Simulation summary

InS3Si in P-31m, #162, (0001) biaxial strain, ε = -0.5% by HSE06+D3 => lattice constant a 6.157 Å, lattice constant c 6.716 Å, density 3.601 g/cm³, mean distance to the nearest neighbour 2.231 Å, shortest distance from In to its first shell of neighbours 2.653 Å, longest distance from In to its first shell of neighbours 2.653 Å
Li3O4Ta in C2/m, #12 by DFT (PBEsol) => lattice constant a 9.800 Å, lattice constant b 3.034 Å, lattice constant c 5.112 Å, density 5.944 g/cm³, mean distance to the nearest neighbour 1.989 Å, β of the conventional cell 102.3 °
HfSe2Te2Zr in Cm, #8 by r2SCAN+D3(BJ) => lattice constant a 14.62 Å, lattice constant b 3.875 Å, lattice constant c 6.709 Å, density 6.714 g/cm³, mean distance to the nearest neighbour 2.740 Å, β of the conventional cell 117.3 °
S2SeSn4Te in Cm, #8 by DFT (PBEsol) => lattice constant a 14.03 Å, lattice constant b 4.195 Å, lattice constant c 7.174 Å, density 5.939 g/cm³, mean distance to the nearest neighbour 2.863 Å, β of the conventional cell 99.07 °
Rb2K2HgP2 in R-3m by DFT (r2SCAN) => lattice constant a 5.736 Å, lattice constant c 28.08 Å, density 3.185 g/cm³, mean distance to the nearest neighbour 2.981 Å
Pd5Ti3 in P4/mmm, #123, (110) biaxial strain, ε = -0.8% by DFT (r2SCAN) => lattice constant a 3.273 Å, lattice constant c 11.36 Å, density 9.224 g/cm³, mean distance to the nearest neighbour 2.642 Å, shortest distance from Ti to its first shell of neighbours 2.592 Å, longest distance from Ti to its first shell of neighbours 3.273 Å [expt.: unstrained Pd5Ti3 (tetragonal tP8, P4/mmm): a = 3.263, c = 11.436 Å]
Cl2PRh in P3m1, #156 by r2SCAN+D3(BJ) => lattice constant a 3.456 Å, lattice constant c 7.615 Å, density 4.316 g/cm³, mean distance to the nearest neighbour 2.210 Å, mean distance from Cl to its nearest neighbour 2.289 Å
SiTi2 in P-62m, #189 by DFT (r2SCAN) => lattice constant a 6.861 Å, lattice constant c 3.457 Å, density 4.377 g/cm³, mean distance to the nearest neighbour 2.579 Å
Cl6LiNa2Rh in R3, #146, +1.6% [0001] uniaxial strain by DFT (r2SCAN) => lattice constant a 6.424 Å, lattice constant c 20.07 Å, density 2.560 g/cm³, mean distance to the nearest neighbour 2.461 Å, shortest distance from Cl to its first shell of neighbours 2.367 Å, longest distance from Cl to its first shell of neighbours 2.854 Å
Hf2N2O in I4/mmm by DFT (r2SCAN) => lattice constant a 3.981 Å, lattice constant c 10.82 Å, density 7.767 g/cm³, mean distance to the nearest neighbour 2.016 Å
SnI2 in C2/m by r2SCAN+rVV10 => lattice constant a 14.23 Å, lattice constant b 4.447 Å, lattice constant c 10.92 Å, density 5.376 g/cm³, mean distance to the nearest neighbour 3.095 Å, β of the conventional cell 92.15 ° [expt.: a = 14.17, b = 4.535 Å (X-ray diffraction, on the paper's own axes), density = 5.28 g/cm³ (monoclinic)]
TiAg in Pmma, -2.4% biaxial strain in the (010) plane by DFT (r2SCAN) => lattice constant a 4.547 Å, lattice constant b 2.995 Å, lattice constant c 4.949 Å, density 7.675 g/cm³, mean distance to the nearest neighbour 2.830 Å, shortest distance from Ag to its first shell of neighbours 2.830 Å
CHf3N3Zr in Pmmm, #47 by DFT (r2SCAN) => lattice constant a 3.232 Å, lattice constant b 4.566 Å, lattice constant c 6.471 Å, density 11.84 g/cm³, mean distance to the nearest neighbour 2.275 Å
MgTe2Zn in Pmc2_1, #26, (100) biaxial strain, ε = -1.2% by DFT (r2SCAN) => lattice constant a 4.475 Å, lattice constant b 7.634 Å, lattice constant c 7.206 Å, density 4.653 g/cm³, mean distance to the nearest neighbour 2.678 Å, shortest distance from Mg to its first shell of neighbours 2.768 Å
CN2Nb2Ti in I4/mmm, #139 by DFT (r2SCAN) => lattice constant a 3.095 Å, lattice constant c 13.32 Å, density 7.123 g/cm³, mean distance to the nearest neighbour 2.127 Å
AlPd2ScSr in I-4m2, #119 by DFT (r2SCAN) => lattice constant a 4.292 Å, lattice constant c 11.81 Å, density 5.685 g/cm³, mean distance to the nearest neighbour 2.790 Å
Rb2TlI3 in Immm, -1.5% biaxial strain in the (001) plane by hybrid DFT (HSE06) => lattice constant a 5.107 Å, lattice constant b 7.217 Å, lattice constant c 15.77 Å, density 4.320 g/cm³, mean distance to the nearest neighbour 3.601 Å, shortest distance from Tl to its first shell of neighbours 3.592 Å
Al2Se3 in Imm2, #44 by DFT (r2SCAN) => lattice constant a 3.850 Å, lattice constant b 11.66 Å, lattice constant c 5.641 Å, density 3.816 g/cm³, mean distance to the nearest neighbour 2.361 Å [expt.: Al2Se3 (α): density = 3.91 g/cm³]
Br6F3Lu2Y in C2/m, #12, -0.5% [001] uniaxial strain by r2SCAN+D3(BJ) => lattice constant a 5.871 Å, lattice constant b 12.97 Å, lattice constant c 9.056 Å, density 4.874 g/cm³, mean distance to the nearest neighbour 2.435 Å, shortest distance from F to its first shell of neighbours 2.116 Å
CsLiMnTe2 in I-4m2, -1.6% biaxial strain in the (001) plane by hybrid DFT (HSE06) (remark: not the ground state) => lattice constant a 4.541 Å, lattice constant c 15.92 Å, density 4.553 g/cm³, mean distance to the nearest neighbour 3.023 Å, shortest distance from Cs to its first shell of neighbours 3.993 Å, longest distance from Cs to its first shell of neighbours 3.993 Å
Br2La in R3m, #160, (0001) biaxial strain, ε = -1.2% by r2SCAN+D3(BJ) => lattice constant a 4.060 Å, lattice constant c 20.95 Å, density 4.975 g/cm³, mean distance to the nearest neighbour 3.037 Å, shortest distance from Br to its first shell of neighbours 3.037 Å, longest distance from Br to its first shell of neighbours 3.037 Å
GaAlP2 in P-4m2 by DFT (PBEsol) => lattice constant a 3.858 Å, lattice constant c 5.452 Å, density 3.246 g/cm³, mean distance to the nearest neighbour 2.361 Å, shortest distance from Al to its first shell of neighbours 2.363 Å, longest distance from Al to its first shell of neighbours 2.363 Å
Ge5Si3 in R3m, #160, +2.4% [11-20] uniaxial strain by hybrid DFT (HSE06) => lattice constant a 3.956 Å, lattice constant c 38.56 Å, density 4.205 g/cm³, mean distance to the nearest neighbour 2.406 Å, shortest distance from Si to its first shell of neighbours 2.401 Å, longest distance from Si to its first shell of neighbours 2.437 Å
AlIrLi2O4 in P2/m, #10, (100) biaxial strain, ε = -1% by DFT (r2SCAN) => lattice constant a 5.035 Å, lattice constant b 2.903 Å, lattice constant c 5.114 Å, density 7.007 g/cm³, mean distance to the nearest neighbour 1.981 Å, shortest distance from O to its first shell of neighbours 1.880 Å
MgZnO2 in Pmmn, at 4 GPa by DFT (r2SCAN) => lattice constant a 2.981 Å, lattice constant b 4.202 Å, lattice constant c 5.947 Å, density 5.425 g/cm³, mean distance to the nearest neighbour 2.085 Å, shortest distance from Zn to its first shell of neighbours 2.101 Å
CoGeMnZr in F-43m, #216 by DFT (r2SCAN) => lattice constant a 6.002 Å, density 8.533 g/cm³, mean distance to the nearest neighbour 2.599 Å, mean distance from Ge to its 8 nearest neighbours 2.599 Å
GeSiC2 in P-6m2 by r2SCAN+D3(BJ) => lattice constant a 3.147 Å, lattice constant c 6.991 Å, density 3.455 g/cm³, mean distance to the nearest neighbour 1.817 Å, shortest distance from Ge to its first shell of neighbours 1.817 Å, longest distance from Ge to its first shell of neighbours 1.817 Å
NiMoO3 in R-3 by DFT (r2SCAN) => lattice constant a 4.865 Å, lattice constant c 14.88 Å, density 6.619 g/cm³, mean distance to the nearest neighbour 1.962 Å, shortest distance from Ni to its first shell of neighbours 1.954 Å, longest distance from Ni to its first shell of neighbours 2.114 Å
antifluorite ORb2 by DFT (PBEsol) => lattice constant a 6.701 Å, density 4.126 g/cm³, mean distance to the nearest neighbour 2.902 Å, shortest distance from Rb to another atom 2.902 Å [expt.: a = 6.74 Å (fluorite, X-ray diffraction), density = 4 g/cm³ (cubic, 298 K)]
Cd2GeSiSr in Fmm2, #42 by DFT (r2SCAN) => lattice constant a 6.473 Å, lattice constant b 6.453 Å, lattice constant c 11.12 Å, density 5.909 g/cm³, mean distance to the nearest neighbour 2.755 Å, mean distance from Cd to its 4 nearest neighbours 2.767 Å
MgHfIrAl in F-43m by DFT (r2SCAN) => lattice constant a 6.388 Å, density 10.76 g/cm³, mean distance to the nearest neighbour 2.766 Å, mean distance from Hf to its 8 nearest neighbours 2.766 Å
Mo2NbW5 in I4/mmm, #139 by DFT (r2SCAN) => lattice constant a 6.357 Å, lattice constant c 6.358 Å, density 15.56 g/cm³, mean distance to the nearest neighbour 2.753 Å